Calculated properties

formula	symmetry	system	theory	volume [Å³ per atom]	experiment
tetragonal ordered Cu4Sn0.5Ge0.5	P422	+1% uniaxial strain parallel to [110]	DFT-r2SCAN	14.1	-
orthorhombic TiBr2Cl	Amm2	-	rev-vdW-DF2	26.5	-
rhombohedral P13C2	R-3m	-	SCAN+rVV10	17.4	-
NiCu3	Pmm2	-	DFT-PBEsol	11.1	-
monoclinic C5H4F2OS2	C2/c	(100) plane strained biaxially by +1.5%	rVV10	12.9	-
orthorhombic copper cadmium tin selenide	Ama2	-	DFT-r2SCAN	24.7	Cu2CdSnSe4 (I-42m): volume 24.26 Å³/atom (diffraction)
orthorhombic Ni3Fe	Pmmn	(001) plane strained biaxially by -3%	DFT-PBEsol	10.2	unstrained Ni3Fe (Pm-3m): volume 11.14 Å³/atom (diffraction)
tetragonal CaNi2Sb2O4Se2	I4/mmm	+1.2% uniaxial strain parallel to [110]	r2SCAN+rVV10	16.3	-